Simulation summary

HSE06 predicts that Ti3C2O (C2/m) has a DOS within ~0.4 eV of E_F of 0.259 states/eV per atom.
r2SCAN predicts that the (110) surface of RuPt (P4/mmm) (7.6 Å film) has a DOS within ~0.2 eV of E_F of 1.482 states/eV per atom.
mBEEF gives Ag substituting for Bi in GeBi2Te4 (R-3m) (1 in 8) (remark: doubtful: it includes the strain energy of another functional's geometry) a substitution energy E_sub of 1.22 eV.
PBEsol gives BaAlSiF (P4/nmm) a polycrystalline shear modulus in the Voigt-Reuss-Hill approximation of 28.58 GPa, a Young's modulus (Voigt–Reuss–Hill average) of 72.89 GPa, an elastic modulus C11 of 87.50 GPa, an elastic modulus C12 of 45.01 GPa, an elastic modulus C13 of 39.48 GPa and an elastic modulus C33 of 68.36 GPa.
r2SCAN gives orthorhombic dimolybdenum carbide(110) (3.7 Å thick) a mean distance to the closest neighbouring atom of 2.076 Å, a slab thickness between the outermost nuclei of 2.143 Å and a shortest nearest-neighbor distance of 2.070 Å.
PBEsol gives a neutral Sn-on-Sc antisite in Sc3CoAl3Sn2 (P31m) (27-atom cell, from the pure elements) a formation energy E_f of 2.37 eV.
When undoped GeSe (Pnma) is measured, the band gap is 1.0 eV (single crystal, optical absorption). r2SCAN+rVV10 gives a Co substitutional on Ge (CoGe) in α-germanium selenide (Pnma) (substituted fraction x = 1/16) a calculated largest E_g near the Fermi energy of 0.720 eV and a calculated electronic gap between occupied and empty levels of 0.720 eV.
HSE06 predicts that the (001) facet of Cd2SiO4 (cadmium orthosilicate) (Fddd) (5.9 Å thick) has a calculated band gap E_g of 2.87 eV.
PBEsol predicts that NiCu6 (P-1) has a mean atomic volume of 11.1 A^3/atom.
vdW-DF2 gives TiZrHf2S8 (Pm) a hole eff. mass (directional harmonic avg.) of 0.331 m_e.
EAM (force field) predicts that Al2NiPd3Zr2 (P3m1) has an elastic modulus C11 of 124.4 GPa, an elastic modulus C12 of 124.9 GPa, an elastic modulus C13 of 94.11 GPa, an elastic modulus C33 of 201.9 GPa and an elastic modulus C44 of 24.36 GPa.
In experiments on TaN (P-62m), the volume is 11.34 Å³/atom (diffraction). PBEsol predicts that TaN (P-62m) has a mean atomic volume of 11.2 A^3/atom.
HSE06 gives SrLi2AsH(100) (Cmcm) (6.3 Å thick) a calculated band gap E_g of 2.00 eV.
PBEsol gives a neutral Al-site vacancy (VAl) in AlAgZr2 (P4/mmm) (32-atom simulation cell, with respect to the elemental phases) a formation energy E_f of 2.97 eV.
HSE06 predicts that LiRbGeF6(11-20) (P312) (5.2 Å thick) has a calculated band gap E_g of 8.46 eV.
PET-MAD-S 1.6 (machine-learned potential) predicts that a neutral Ge-site vacancy (VGe) (next to 2 Ni and 7 Pt) in NiPt5Ge3 (Cm) (27-atom simulation cell, with respect to the elemental phases) has a formation energy E_f of 1.85 eV.
r2SCAN gives a neutral Al-site vacancy (VAl) (site 2 of 2) in Al3Pt12Ta (P4/mmm) (32-atom simulation cell, with respect to the elemental phases) a formation energy E_f of 3.44 eV.
HSEsol predicts that the (100) surface of Ti2Ag (I4/mmm) (7.3 Å film) has a WF of 3.42 eV.
PBEsol gives Ti8Si(100) (I4/mmm) (12.9 Å thick) a DOS within ~0.2 eV of E_F of 1.279 states/eV per atom.
LDA predicts that the (110) surface of Ca4Mg5Sc (P4/mmm) (8.0 Å film) has a DOS within ~0.2 eV of E_F of 1.089 states/eV per atom.
r2SCAN gives a Ga substitutional on Co (GaCo) in HfCo2Si2 (I4/mmm) (substituted fraction x = 1/10) a cell length a of 3.707 Å, a c lattice constant of 9.672 Å, an average distance from the dopant site to its 4 nearest neighbors of 2.368 Å and a ΔV/V (per-atom volumes) of 1.718 %.
HSE06 gives Al2Ga3In2N7 (Cm) a formation energy per atom of -0.58 eV atom⁻¹.
Measurements on InSb2S4Cl (C2/m) find a band gap of 1.8 eV (UV-vis diffuse reflectance). HSE06+D3(BJ) predicts that InSb2S4Cl (C2/m) has a calculated band gap E_g of 2.20 eV.
PBEsol predicts that Mn2TaSi(110) (Fm-3m) (8.2 Å thick) has a surface energy per unit area of 2.70 J/m².